| crystal | space group | system | theory | volume [Å³/atom] | experiment |
|---|---|---|---|---|---|
| orthorhombic titanium germanide (Ti5Ge) | Cmmm, no. 65 | - | r²SCAN+SOC | 16.4 | - |
| trigonal scandium gallium nitride (Sc2GaN3) | P-3m1, no. 164 | biaxially strained by +1% in the (0001) plane | CHGNet 0.3.0 (machine-learned potential) | 11.0 | - |
| trigonal lanthanum titanium nickel germanide (LaTiNi2Ge2) | P-3m1, no. 164 | - | MACE-MPA-0 (machine-learned potential) | 17.6 | - |
| tetragonal CdZnSi2As4 | I-4, no. 82 | - | r²SCAN | 22.7 | - |
| tetragonal NiIn2 intermetallic | I4/mcm, no. 140 | - | GGA-PBEsol | 18.1 | - |
| Nb4Au | I4/m | - | r²SCAN+SOC | 17.9 | - |
| tetragonal GeNb2GaSb2 | P-4m2, no. 115 | - | r²SCAN | 19.1 | - |
| rhombohedral magnesium hafnium nitride (MgHfN2) | R-3m, no. 166 | under 2.5 GPa | SCAN0 | 10.8 | - |
| tetragonal Pd2AgSn intermetallic | P4/mmm, no. 123 | - | r²SCAN | 16.9 | - |
| rhombohedral ordered BaS0.5Te0.5 | R-3m, no. 166 | - | r²SCAN | 38.2 | - |
| tetragonal cadmium mercury zinc selenide (CdHgZn2Se4) | I-4, no. 82 | - | Stillinger-Weber (force field) | 25.2 | - |
| rhombohedral In2Ga3P3Bi2 | R3m, no. 160 | - | HSE | 26.9 | - |
| orthorhombic Ba2Zn3 intermetallic | Immm, no. 71 | - | MACE-MPA-0 (machine-learned potential) | 30.6 | - |
| monoclinic Rb2CsKAg4S4 | C2/m, no. 12 | biaxially strained by +1% in the (100) plane | HSE | 28.1 | - |
| HfZr5Rh4Cu2 | I4mm | +4.5% biaxial strain in the (110) plane | HSE | 17.8 | - |
| Zr8Pd | I4/mmm | - | MACE-MPA-0 (machine-learned potential) | 22.1 | - |
| MgS2 | Pa-3 | +1% biaxial strain in the (001) plane | vdW-DF3-opt2 | 19.1 | - |
| LuHfNO2 | I212121 | - | r²SCAN | 12.7 | - |
| monoclinic Co2PdNi2 intermetallic | C2/m, no. 12 | - | EAM (force field) | 11.9 | - |
| cubic Cu3SbS4 | P-43m, no. 215 | +1.2% uniaxial strain parallel to [111] | optB88-vdW | 20.4 | unstrained Cu3SbS4 (I-42m): volume 19.49 Å³/atom (diffraction) |
| monoclinic K2CaGe2S4 | C2/m, no. 12 | - | r²SCAN | 24.9 | - |
| monoclinic Cu2Au2Ag intermetallic | C2/c, no. 15 | - | EAM (force field) | 15.1 | - |
| rhombohedral AlSiS | R-3m, no. 166 | biaxially strained by -0.75% in the (0001) plane | rev-vdW-DF2 | 21.4 | - |
| cubic BaMgIn2 intermetallic | Fm-3m, no. 225 | - | LDA | 27.6 | - |